We ran r2SCAN meta-GGA on Ni6SbSe2 (space group I4mm) and found that its density of states within about 0.2 eV of the Fermi level is 0.721 states/eV per atom.
When Mg6ZnSn (space group P4/mmm) is calculated with DFT (PBE), the density of states within about 0.2 eV of the Fermi level is 0.419 states/eV per atom.
We ran DFT-LDA on LiOH (space group P4/nmm) (+2% biaxial strain in the (001) plane) and found that its volume is 8.1 Å³ per atom. When unstrained LiOH (P4/nmm) is measured, the volume is 9.08 Å³/atom (diffraction).
When HgZnS2 (space group P63mc) (+6.75% shear strain between [1-100] and [0001]) is calculated with r2SCAN meta-GGA, the mean electron effective mass is 0.10 electron masses.
We ran DFT (PBEsol) on Li3Ge (space group Fm-3m) (remark: doubtful) and found that its volume is 14.6 Å³ per atom.
We ran DFT (PBE) on HfZr2N3 (space group P-3m1) and found that its volume is 12.0 Å³ per atom.
We ran PBE+D3(BJ) on ordered MoS0.5Se1.5 (space group P3m1) and found that its lattice constant a is 3.244 Å, its lattice constant c is 12.56 Å, its density is 6.685 g/cm³, its mean distance to the nearest neighbour is 2.486 Å, its shortest distance from Mo to its first shell of neighbours is 2.412 Å and its longest distance from Mo to its first shell of neighbours is 2.530 Å.
We ran optB88-vdW on wurtzite Si0.5Ge0.5 (space group P6_3mc) and found that its shear modulus (Hill average) is 55.82 GPa, its Young's modulus (Hill average) is 132.9 GPa and its energy relative to the Pmm2 structure is 20.82 meV/atom.